First-principles data

At the SevenNet-0+D3(BJ) (machine-learned potential) level, magnesium zirconium oxide (MgZrO3) (I4/mcm, no. 140) shows an E_form of -2.8 eV/atom.
At the DFT (PBEsol) level, TiPd (P4/mmm) shows an electronic density of states near the Fermi level (within about 0.4 eV) of 1.134 states/eV per atom.
According to hybrid DFT (HSE06), Cs2CeIBr5 (Cm, no. 8) has an E_form of -1.9 eV/atom.
According to PBE0, ordered BaSe1.5S0.5 (P1, no. 1) has a calculated largest spacing between adjacent energy levels near the Fermi level of 2.665 eV and a calculated E_gap (HOMO-LUMO) of 2.665 eV.
At the hybrid DFT (HSE06) level, Bi_Sn in kesterite-type Cu2ZnSnSe4 (1 in 4) (remark: doubtful: it includes the strain energy of another functional's geometry) shows a substitution energy E_sub of 1.4 eV.
According to hybrid DFT (HSE06), the (100) face of gold germanide (Au3Ge2) (P-1, no. 2) (19.5 Å film) has an electron work function of 4.7 eV.
At the hybrid DFT (HSE06) level, P_S (site 2 of 3) in strontium zinc sulfide (Sr2ZnS3) (Pnma, no. 62) (1 in 24) shows a calculated largest spacing between adjacent energy levels near the Fermi level of 1.468 eV, a calculated E_gap (HOMO-LUMO) of 1.186 eV, a M_tot per cell of 1 μ_B and a max. atomic spin moment ms of 0.423 μ_B.
According to hybrid DFT (HSE06), Se_Sb (8-fold site) in barium tin zinc antimonide (BaSnZnSb2) (Cc, no. 9) (1 in 12) has an electronic density of states near the Fermi level (within about 0.4 eV) of 0.140 states/eV per atom.
At the r2SCAN+SOC level, the (110) face of Rh-Bi compound RhBi4 (P4/nbm, no. 125) (19.9 Å film) (remark: doubtful) shows an electronic density of states near the Fermi level (within about 0.2 eV) of 0.508 states/eV per atom.
According to DFT (r2SCAN), Hf3Zr2C5 (I4/mmm) has an E_form of -1.1 eV/atom.
At the r2SCAN+rVV10 level, GeS (Amm2, no. 38) shows a calculated Eg of 0.0 eV. Experimentally, GeS (orthorhombic, Pnma) has a band gap of 1.8 eV.
At the DFT (r2SCAN) level, B19 TiAu (Pmma, no. 51) shows a lattice constant a of 4.603 angstrom, a b of 2.972 angstrom, a unit-cell parameter c of 4.930 angstrom, a density of 12.05 g/cm³, a mean distance to the closest neighbouring atom of 2.830 angstrom and an average distance d_avg from Ti to the 12 nearest atoms of 2.883 angstrom. In experiments on TiAu (Pmma), a = 4.6, b = 2.93, c = 4.85 Å (powder, X-ray diffraction, on the paper's own axes).
According to DFT (r2SCAN), a film, in (001) orientation, of zirconium arsenide (Zr3As2) (about 10 Å thick, with Ti for the outermost Zr) has a calculated Eg of 0.0 eV.
According to mTASK, Se_N (3-fold site) in P4N6O (Pnnm, no. 58) (1 in 24) has a M_tot per cell of 0.996 μ_B and a max. atomic spin moment ms of 0.195 μ_B.
According to DFT (r2SCAN), a neutral Mg vacancy in SrMgGaGe2 (I-4m2) (25-atom cell) has an average outward breathing displacement of the defect's nearest neighbours of -0.163 angstrom and a maximum atomic displacement in the host lattice of 0.337 angstrom.
According to HSE12s, YAl3O6 (C2/c) has a calculated Eg of 6.6 eV.